Calculations on rock-salt ThN (Fm-3m) with optB88-vdW yield a unit-cell parameter a of 5.179 Å. In experiments on it, a = 5.16 Å (NaCl type).
With revPBE+D3, we obtain for CsCl-type TmAu (Pm-3m, #221) a unit-cell parameter a of 3.494 Å. When TmAu (Pm-3m) is measured, a = 3.52 Å (diffraction).
Calculations on B2 ZrRu (Pm-3m, #221) with r²SCAN+D3 yield a unit-cell parameter a of 3.244 Å. Measurements on ZrRu (Pm-3m) find a = 3.25 Å (CsCl type).
With r²SCAN+D3, we obtain for Ba2V2Te2O11 (P21/m, #11) a unit-cell parameter a of 7.461 Å, a b-axis lattice constant of 7.651 Å, a c-axis length of 9.567 Å and a lattice angle β of 93.79 °.
Calculations on BaGd2CuO5 (Pnma) with RPBE yield a unit-cell parameter a of 12.479 Å, a b-axis lattice constant of 5.812 Å and a c-axis length of 7.444 Å. Experiment gives it a = 12.321, b = 5.724, c = 7.226 Å (diffraction, on the paper's own axes).
Calculations on α-MoSi2 (I4/mmm) with LAK yield a unit-cell parameter a of 3.216 Å and a c-axis length of 7.848 Å. In experiments on it, a = 3.2, c = 7.88 Å (tetragonal).
Calculations on BaLa2In2Se7 (Pbam, #55) with rev-vdW-DF2 yield a unit-cell parameter a of 12.130 Å, a b-axis lattice constant of 12.936 Å and a c-axis length of 4.209 Å.
Calculations on defect chalcopyrite HgGa2Se4 with r²SCAN+D3 yield a unit-cell parameter a of 5.761 Å and a c-axis length of 10.778 Å. As measured, it has a = 5.715, c = 10.78 Å (defect chalcopyrite, 298 K).
With PBEsol, we obtain for A15 V3Ge (Pm-3n) a unit-cell parameter a of 4.704 Å. Measurements on it find a = 4.759 Å (β-W type).
Calculations on Os2Si3 (Pbcn, #60) with BEEF-vdW yield a unit-cell parameter a of 11.226 Å, a b-axis lattice constant of 9.022 Å and a c-axis length of 5.620 Å. As measured, it has a = 11.094, b = 8.927, c = 5.551 Å (diffraction, on the paper's own axes).
With BEEF-vdW, we obtain for Ti5Ge3 (P63/mcm, #193) a unit-cell parameter a of 7.586 Å and a c-axis length of 5.210 Å. As measured, it has a = 7.56, c = 5.23 Å (D8_8).
With r²SCAN0, we obtain for K2ReH9 (P-62m, #189) a unit-cell parameter a of 9.492 Å and a c-axis length of 5.512 Å. Measurements on K2ReH9 (P-62m) find a = 9.585, c = 5.532 Å (powder, synchrotron X-ray diffraction).
With AM05, we obtain for face-centered tetragonal In a unit-cell parameter a of 3.191 Å and a c-axis length of 5.025 Å. When In (I4/mmm) is measured, a = 3.25, c = 4.95 Å (A6, body-centred tetragonal cell).
With LDA, we obtain for C54 TiSi2 (Fddd) a unit-cell parameter a of 4.725 Å, a b-axis lattice constant of 8.124 Å and a c-axis length of 8.439 Å. As measured, it has a = 4.8, b = 8.27, c = 8.55 Å (quoted from Rosenkranz and Frommeyer, on the paper's own axes).
With rVV10, we obtain for Ba3Gd2P4S16 (Pbcn, #60) a unit-cell parameter a of 19.248 Å, a b-axis lattice constant of 10.334 Å and a c-axis length of 12.744 Å. In experiments on it, a = 19.127, b = 10.28, c = 12.648 Å (293 K, diffraction, on the paper's own axes).
With r²SCAN+D3, we obtain for Ru2VGe (Fm-3m, #225) a unit-cell parameter a of 5.956 Å.
With RPBE, we obtain for CdSiP2 (I-42d) a unit-cell parameter a of 5.784 Å and a c-axis length of 10.640 Å. In experiments on it, a = 5.678 Å.
With LAK, we obtain for LiCaAlF6 (P-31c) a unit-cell parameter a of 4.984 Å and a c-axis length of 9.641 Å. As measured, it has a = 4.996, c = 9.636 Å (diffraction).
With PBEsol, we obtain for ScAu (Pm-3m, #221) a unit-cell parameter a of 3.356 Å. When it is measured, a = 3.37 Å (diffraction).
Calculations on zinc-blende InAs with rev-vdW-DF2 yield a unit-cell parameter a of 6.144 Å. Measurements on it find a = 6.04 Å (zincblende, 293 K).
Calculations on AgVO2(IO3)2 (Pccn, #56) with HSE06+D3 yield a unit-cell parameter a of 10.540 Å, a b-axis lattice constant of 17.633 Å and a c-axis length of 14.018 Å.
With revTPSS, we obtain for ZnCo2O4 (Fd-3m) a unit-cell parameter a of 8.097 Å. Experiment gives ZnCo2O4 (Fd-3m) a = 8.047 Å (spinel).
With B3LYP, we obtain for Pb2Nb2O3(SeO3)4 (C2/c, #15) a unit-cell parameter a of 26.979 Å, a b-axis lattice constant of 7.235 Å, a c-axis length of 7.857 Å and a lattice angle β of 94.45 °.
Calculations on β-GaS (P63/mmc, #194) with revPBE+D3 yield a unit-cell parameter a of 3.578 Å and a c-axis length of 15.124 Å. In the lab, it shows a = 3.587, c = 15.492 Å (quoted experimental value).